Computed values

| Formula | Space group | Case | Method | Remark | Result | measured |
|---|---|---|---|---|---|---|
| Al₃Ta₃C₅ | No. 194 | +0.5% [11̄00] uniaxial strain | PBEsol | - | lattice parameter along the a axis 3.253 Å; c-axis lattice parameter 26.61 Å; density 9.339 g/cm3; mean NN distance 2.082 Å; shortest Al nearest-neighbour distance 1.875 Å; maximum distance from Al to its first-shell neighbors 2.035 Å | - |
| Ta₅N₆ | No. 193 | - | PBEsol | - | average volume per atom 10.9 Å³/atom | volume = 10.92 Å³/atom (diffraction) |
| WMoO6 | P4/nmm | at 5 GPa | PBE | - | calculated lowest direct bandgap 0.205 eV | - |
| NiFeTe₂ | No. 164 | - | PBEsol | - | average volume per atom 17.1 Å³/atom | - |
| ordered NbAs₀.₂₅P₀.₇₅ | No. 25 | +0.75% [010] uniaxial strain | SevenNet-l3i5 (machine-learned potential) | - | energy difference ΔE with respect to the unstrained lattice 0.577 meV/atom; uniaxial stress (+ tensile, − compressive) 1.469 GPa | - |
| ScB2N3 | R32 | - | rVV10 | - | average volume per atom 11.6 Å³/atom | - |
| FeSrO₂ | No. 123 | ferromagnetic (001) planes stacked antiferromagnetically | LDA | - | lattice parameter along the a axis 3.742 Å; c-axis lattice parameter 3.524 Å; density 5.905 g/cm3; mean NN distance 2.046 Å | FeSrO2 (P4/mmm): a = 3.991, c = 3.475 Å (diffraction) |
| Ag₅Ge₂ | No. 166 | (101̄0) plane strained biaxially by -1% | PET-OMat-S (machine-learned potential) | - | energy difference ΔE with respect to the unstrained lattice 0.380 meV/atom; ⟨σ_∥⟩ (tension positive) -0.278 GPa | - |
| ordered Hf₀.₂Ti₀.₈N | No. 166 | -0.75% [112̄0] uniaxial strain | PBE | - | mean ε_trans 0.182 % | - |
| ordered Ge₀.₅Si₀.₅O₂ | No. 65 | +3% [100] uniaxial strain | rigid-ion Morse (force field) | - | energy difference ΔE with respect to the unstrained lattice 7.819 meV/atom; uniaxial stress (+ tensile, − compressive) 9.097 GPa | - |
| Sn₂Cu₃Co₃ | No. 25 | -1.5% [010] uniaxial strain | MACE-MPA-0 (machine-learned potential) | - | average volume per atom 13.4 Å³/atom | - |
| AlBiS₃ | No. 161 | at 1.5 GPa | PBEsol | - | static dielectric constant κ 30.0 | - |
| ordered LiTa₀.₅Nb₀.₅O₃ | No. 148 | - | PBEsol | - | bulk modulus K 149 GPa | - |
| Li₃As | No. 194 | using the Li₃Sb cell parameters | LDA | - | bulk modulus K 17 GPa | - |
| CrMoW₂N₄ | No. 8 | (100) plane strained biaxially by -0.75% | PBE | doubtful | maximum distance from Cr to its first-shell neighbors 2.170 Å; perpendicular strain ε_⊥ along the (100) normal 0.433 % | - |
| HfTi2TaO8 | Cmmm | - | CHGNet 0.3.0 (machine-learned potential) | without LO-TO splitting | highest-frequency Γ mode without LO–TO splitting 598 cm-1 | - |
| BaFe2TiO6 | R-3c | - | PBE+U | - | ΔE_f -2.57 eV/atom | - |
| Ti4Al2CN | P-3m1 | - | r²SCAN+rVV10 | - | D(E) averaged from about 0.2 eV below to about 0.2 eV above E_F 0.426 states/eV per atom | - |
| Pb4CI4 | I4/mmm | - | r2SCAN | - | ΔE_f -0.02 eV/atom | - |
| tetragonal scheelite VBiO₄ | No. 88 | - | WC | doubtful | orientationally averaged effective hole mass (harmonic average) 1.224 m_0 | - |
| cubic GeSe | - | - | r2SCAN | - | bulk modulus K 62 GPa | GeSe (Pnma): bulk modulus = 37.9 GPa |
| Al₇Cu₃Co₄ | No. 156 | - | EAM (force field) | doubtful: it relaxed to a cell whose proportions differ from the given one's by over 8% | average volume per atom 13.9 Å³/atom | - |
| TeO₂ | No. 96 | (001) plane strained biaxially by +0.8% | PET-OMat-S (machine-learned potential) | - | average volume per atom 16.0 Å³/atom | unstrained TeO2 (P41212): volume = 14.70 Å³/atom (diffraction) |
| ordered Hf₀.₇₅Zr₀.₂₅O₂ | No. 115 | (100) plane strained biaxially by +1.6% | AM05 | - | orientationally averaged effective hole mass (harmonic average) 1.162 m_0 | - |
| Zr₂CN | No. 166 | - | RPBE | - | average volume per atom 12.8 Å³/atom | - |
| AlTaSe2Te2 | - | sheet, +1.5% uniaxial strain along a shortest lattice vector | PBEsol | doubtful | energy difference ΔE with respect to the unstrained lattice 1.152 meV/atom | - |
| CoPS3 | C2/m | - | PET-OMat-S (machine-learned potential) | doubtful: it includes the strain energy of another functional's geometry | ΔE_f -0.21 eV/atom | - |
| ordered W₀.₅Mo₀.₅N | No. 164 | - | AM05 | - | D(E) averaged from about 0.2 eV below to about 0.2 eV above E_F 0.449 states/eV per atom; Fermi-surface average of v_F 7.279 10⁵ m/s | - |
| PbTiBa₂O₆ | No. 225 | - | MACE-MPA-0 (machine-learned potential) | - | G_Hill 72.59 GPa; isotropic Young's modulus in the Voigt–Reuss–Hill (VRH) scheme 183.8 GPa; elastic constant C11 226.8 GPa; elastic constant C12 83.01 GPa; elastic constant C44 73.05 GPa | - |
| InGa2N3 | P63mc | -1.5% biaxial strain in the (0001) plane | PBE | - | average volume per atom 12.9 Å³/atom | - |
| Sr2CaMoO6 | I4/m | - | PBEsol | - | static dielectric constant κ 37.4 | - |
| Sc₂YN₃ | No. 139 | (001) plane strained biaxially by +2.4% | r2SCAN | - | perpendicular strain ε_⊥ along the (001) normal -1.166 % | - |